We ran LDA on an atomically thin sheet of TiSe2 (titanium diselenide) (bilayer, 0° twist, Se atop Se) and found that its work function is 5.60 eV.

Experiment gives CrN (Fm-3m) a formation enthalpy of -29 kcal/mol (γ). We ran PBEsol on rocksalt chromium nitride in Fm-3m (remark: not the ground state) and found that its formation energy is -0.46 eV per atom.

When an atomically thin sheet of WSeTe (parallel bilayer, Se-on-W stacking) is calculated with optB86b-vdW (remark: doubtful), the ionization potential is 4.28 eV.

We ran PBEsol on MgZnCd2O4 in P-4m2 (periodic 1/1 multilayer) and found that its hole mass (harmonic mean over directions) is 0.289 m_e, its shear modulus (Hill average) is 27.07 GPa, its Young's modulus (Hill average) is 75.43 GPa, its elastic constant C11 is 168.9 GPa, its elastic constant C12 is 71.02 GPa and its elastic constant C13 is 110.0 GPa.

When CdHgS2 in P3m1 is calculated with PBEsol, the lattice constant a is 4.146 Å, the lattice constant c is 6.746 Å, the density is 6.235 g/cm³, the mean distance to the nearest neighbour is 2.530 Å and the mean distance from Cd to its 4 nearest neighbours is 2.525 Å.

We ran PBE on SnMoNi6 in P21/m (2 + 2 superlattice) (remark: doubtful: it includes the strain energy of another functional's geometry) and found that its formation energy is -0.11 eV per atom.

When Zr2S2SeTe in Cm is calculated with LDA, the density of states within about 0.4 eV of the Fermi level is 0.224 states/eV per atom.

Experiment gives ZnSe (F-43m) a volume of 22.76 Å³/atom (diffraction). When 4H-ZnSe in P63mc is calculated with PET-OMat-S (machine-learned potential), the volume is 23.6 Å³ per atom.

When NbWMo2C2Si2 in P3m1 (periodic 2/2 multilayer) is calculated with r2SCAN, the density is 8.846 g/cm³, the mean distance to the nearest neighbour is 2.299 Å, the lattice constant a is 2.993 Å, the lattice constant c is 26.56 Å, the mean distance from W to its 3 nearest neighbours is 2.218 Å and the mean distance from Nb to its 3 nearest neighbours is 2.269 Å.

When HfScN2 in P4/mmm (periodic 1/1 multilayer) is calculated with PET-OMat-S (machine-learned potential), the volume is 11.5 Å³ per atom.

When a sheet of BSb is calculated with LDA, the electron affinity is 4.34 eV.

We ran PBE+D3(BJ) on an atomically thin sheet of Sb2SeTe2 (two monolayers stacked with a 180° twist, selenium above antimony) (remark: doubtful) and found that its electron affinity is 4.05 eV.

When WMoSe2S2 in P3m1 (4 + 4 superlattice) is calculated with r2SCAN+rVV10, the bulk modulus is 55 GPa.

When CdZnS2 in P-4m2 is calculated with Stillinger-Weber (force field), the volume is 22.2 Å³ per atom.

When BaSrO4 in Pmmn (periodic 2/2 multilayer) is calculated with PBEsol (remark: doubtful), the hole mass (harmonic mean over directions) is 2.960 m_e.

When a sheet of ScSbSe2Te (two layers, parallel, Te over a deeper Se) is calculated with LDA (remark: doubtful), the work function is 3.86 eV.